{"formula": "alpha-Sr2CrO4", "sg": "I4/mmm, tetragonal", "experiment": "Sr2CrO4 (I4/mmm): band gap = 0.3 eV (film, in-plane optical conductivity)", "xc": "r2SCAN+U", "computed energy gap [eV]": 0.61}
{"formula": "Cd2 F2 S1", "sg": "P-3m1, trigonal", "xc": "DD-r2SCANH with spin-orbit coupling", "computed energy gap [eV]": 2.90}
{"formula": "Gd1 P1 S4", "sg": "I41/acd, tetragonal", "xc": "HSE06", "computed energy gap [eV]": 3.28}
{"formula": "B2 Mg3 N4", "sg": "C222, orthorhombic", "xc": "HSE06", "computed energy gap [eV]": 3.83}
{"formula": "Mg2PCl", "sg": "I-42d", "xc": "HSE06", "computed energy gap [eV]": 2.65}
{"formula": "ordered CoSb1.5As1.5", "sg": "R-3, rhombohedral", "xc": "r2SCAN+rVV10", "computed energy gap [eV]": 0.33}
{"formula": "Co1 Fe1 Si2", "sg": "Fm-3m, cubic", "xc": "HSE06", "computed energy gap [eV]": 0.00}
{"formula": "Ga1 Hf4 S8", "sg": "R-3m, rhombohedral", "xc": "r²SCAN", "computed energy gap [eV]": 0.00}
{"formula": "Al1 Bi1 Mg2 Mo6 O24", "sg": "Pc, monoclinic", "xc": "r²SCAN", "computed energy gap [eV]": 2.15}
{"formula": "Bi1 Cl1 F7 Sb1", "sg": "P-1, triclinic", "xc": "HSE06", "computed energy gap [eV]": 4.95}
{"formula": "Nb3 Ni17 Sb2 Ta2 Tl1", "sg": "P4/mmm, tetragonal", "xc": "r²SCAN", "computed energy gap [eV]": 0.00}
{"formula": "Cs1 Ga1 S7 Zn5", "sg": "Pmn21, orthorhombic", "xc": "HSE06", "computed energy gap [eV]": 2.11}
{"formula": "K1 Li2 Nb1 S4", "sg": "I-42m, tetragonal", "xc": "HSE06", "computed energy gap [eV]": 3.03}
{"formula": "Al3 Ca1 O16 Rb1 Si5", "sg": "P-1, triclinic", "xc": "HSE06", "computed energy gap [eV]": 6.30}
{"formula": "MgCdO2", "sg": "R-3m", "xc": "HSE06", "computed energy gap [eV]": 2.96}
{"formula": "Ca2 Ge7 O16", "sg": "P-4b2, tetragonal", "experiment": "optical gap = 5.5 eV (powder, diffuse reflectance)", "xc": "r²SCAN", "computed energy gap [eV]": 3.85}
{"formula": "Sr2Bi2O5", "sg": "P-3", "xc": "r2SCAN+rVV10", "computed energy gap [eV]": 2.78}
{"formula": "Bi3 La1 O9", "sg": "P-31m, trigonal", "xc": "HSE06", "computed energy gap [eV]": 1.82}
{"formula": "S4 Sn3", "sg": "P21, monoclinic", "xc": "r2SCAN+rVV10", "computed energy gap [eV]": 1.65}
{"formula": "Ag1 Br3 Cs2", "sg": "Pnma, orthorhombic", "xc": "HSE06", "computed energy gap [eV]": 4.10}
{"formula": "K2Li2BaNiAs2S2", "sg": "Pmma", "xc": "r²SCAN", "computed energy gap [eV]": 0.38}
{"formula": "BeCdGe2As4", "sg": "I-4", "xc": "HSE06", "computed energy gap [eV]": 1.01}
{"formula": "monoclinic CaC2-III", "xc": "r2SCANh", "computed energy gap [eV]": 3.38}
{"formula": "HgW4S8", "sg": "Amm2", "xc": "HSE06", "computed energy gap [eV]": 1.00}